Simulation summary

| Compound | Space group | Case | experiment | Theory | Remark | Enthalpy of formation [eV per atom] |
|---|---|---|---|---|---|---|
| hexagonal Ni<sub>2</sub>SbZr | P6<sub>3</sub>/mmc | - | - | PET-OMat-S (machine-learned potential) | - | -0.6 |
| RhCuPt3 | I4mm | - | - | r²SCAN | - | 0.0 |
| CdSe | P63/mmc | started as NiAs type | CdSe (P63mc): formation enthalpy -140 kJ/mol (298 K, thermochemical tables) | GGA-PBEsol | doubtful: it includes the strain energy of another functional's geometry | -0.4 |
| tetragonal PbSi<sub>3</sub> | P-4m2 | - | - | DFT-LDA | doubtful: it includes the strain energy of another functional's geometry | 0.3 |
| hexagonal AuS (gold monosulfide) | P6<sub>3</sub>/mmc | - | - | rev-vdW-DF2 | - | 0.2 |
| tetragonal Ni<sub>2</sub>NpSi<sub>2</sub> | I4/mmm | - | - | PET-OMat-S (machine-learned potential) | - | -0.6 |
| orthorhombic ZnS (zinc sulfide) | Cmcm | - | ZnS (β, F-43m): formation enthalpy -203 kJ/mol | rVV10 | - | -0.5 |
| TlCuSnTe3 | P21/m | - | - | vdW-DF2 | doubtful: it includes the strain energy of another functional's geometry | 0.0 |
| monoclinic Bi<sub>2</sub>ClS<sub>4</sub>Y | C2/m | - | - | r²SCAN | - | -1.2 |
| rhombohedral ordered Sn<sub>1.5</sub>Ge<sub>1.5</sub>Pb | R3m | - | - | BEEF-vdW | doubtful: it includes the strain energy of another functional's geometry | 0.2 |
| cubic PPtTb | F-43m | - | - | BEEF-vdW | - | -0.9 |
| tetragonal Ag<sub>2</sub>O<sub>4</sub>SiZn | I-4 | - | - | SevenNet-0 (machine-learned potential) | - | -1.4 |
| monoclinic Ag<sub>2</sub>Al<sub>5</sub>Cu<sub>2</sub>Ir | Cm | - | - | r²SCAN+rVV10 | - | -0.3 |
| cubic OSiTi<sub>3</sub> | Pm-3m | - | - | optB88-vdW | doubtful: it includes the strain energy of another functional's geometry | -1.4 |
| Hf3TiC2Te2 | P-3m1 | - | - | SevenNet-l3i5 (machine-learned potential) | - | -0.8 |
| trigonal CoCuNi<sub>2</sub>Sn<sub>4</sub> | P3m1 | - | - | GGA-PBEsol | - | -0.2 |